Simulation summary

tetragonal Ge5SSe2Te2 [I4mm, No. 107]
functional: PBEsol
remark: doubtful: the gap is so narrow that the bands may be inverted
conduction-band effective mass: 0.18 m_e

monoclinic Cr5W [C2/m, No. 12]
functional: RPA@PBEsol
remark: doubtful: it includes the strain energy of another functional's geometry
E_f: 0.07 eV atom⁻¹

1T-tantalum(IV) selenide [P-3m1, No. 164], -2% uniaxial strain along [1-100]
functional: r²SCAN+D3(BJ)
V/N: 21.7 Å3/atom
expt.: unstrained TaSe2 (P63/mmc): volume 21.67 Å³/atom (diffraction)

monoclinic TaNbAsP [Pc, No. 7], +1% biaxial strain in the (010) plane
functional: SOGGA
V/N: 16.4 Å3/atom

tetragonal Ba2AuSb [P4/mmm, No. 123]
functional: vdW-DF3-opt1
E_f: -0.93 eV atom⁻¹

tetragonal PbTiO3 [P4mm], +0.75% uniaxial strain along [110]
functional: TASK
calculated electronic band gap: 2.57 eV

stibnite-type bismuth sulphide, -0.8% uniaxial strain along [001]
functional: r²SCAN+D3(BJ)
lowest optical phonon frequency at Γ (imaginary shown as negative): 18.50 cm-1

SrPdAl3 [I4mm]
functional: PET-OMat-S (machine-learned potential)
isotropic shear modulus μ (Hill approximation): 30.72 GPa
polycrystalline Young's modulus (Hill): 79.97 GPa
c11: 102.7 GPa
c12: 37.86 GPa
c13: 55.12 GPa
c33: 106.0 GPa

rhombohedral InGa3PAs3 [R3m, No. 160]
functional: GAM
lowest optical phonon frequency at Γ (imaginary shown as negative): 38.54 cm-1

hexagonal ZrTiN2 [P-6m2, No. 187]
functional: r2SCAN
remark: doubtful: it includes the strain energy of another functional's geometry
E_f: -1.79 eV atom⁻¹

Sr2VWO6 [Fm-3m]
functional: r2SCAN
remark: not the ground state
net spin moment: 0.27 μB per atom

Ca2PI [R3m]
functional: HSE06
calculated minimum direct energy gap: 2.809 eV

CuAl2PSe2 [I-4m2]
functional: PBEsol
remark: without LO-TO splitting
maximum zone-center phonon frequency (no LO-TO splitting): 431 cm-1

tetragonal Ge5C3 [I-42m, No. 121]
functional: GFN1-xTB (tight binding)
transverse wave speed c_T in a polycrystalline solid: 3.647 km s⁻¹
Debye temperature derived from elastic moduli: 487.3 K

gamma-magnesium dihydride, started as Pca21
functional: r2SCAN
E_f: -0.27 eV atom⁻¹
expt.: MgH2 (P42/mnm): formation enthalpy -75 kJ/mol (298 K)

orthorhombic Mn2OsSi [Pmmm, No. 47], +1.2% biaxial strain in the (100) plane
functional: PBEsol
remark: doubtful
lowest optical phonon frequency at Γ (imaginary shown as negative): 121.4 cm-1